crystal	space group	case	functional	average volume per atom [Å^3/atom]	experiment
RhPdCuAl	F-43m	+3% biaxial strain in the (111) plane	vdW-DF-cx	13.7	-
SrCF	C2/m, no. 12	-	LDA	16.6	-
NiPdAg2O4	P2/m	-	Hartree-Fock	13.1	-
AgPtTi	P4/nmm, no. 129	-	HISS	16.2	-
TaTiGe<sub>2</sub>As<sub>2</sub>	P4mm, no. 99	-	PBEsol	16.4	-
strontium tin oxide	Cmcm, no. 63	[100] axis strained uniaxially by -0.8%	PBEsol	13.1	unstrained SrSnO3 (Pnma): volume = 13.07 Å³/atom (diffraction)
GaInAlBSb<sub>4</sub>	Pm, no. 6	-	PBEsol	27.1	-
WTi<sub>5</sub>C<sub>3</sub>	P3m1, no. 156	-	HSE06	12.8	-
RbSr<sub>2</sub>NaCl<sub>6</sub>	R3, no. 146	-	vdW-DF2	33.2	-
LiAgAl2Se3Te	P1	-	PBEsol	24.8	-
ZnNb<sub>2</sub>	I4/mcm, no. 140	-	BEEF-vdW	17.0	-
RuRh3	Pm-3m	-	LDA	13.2	-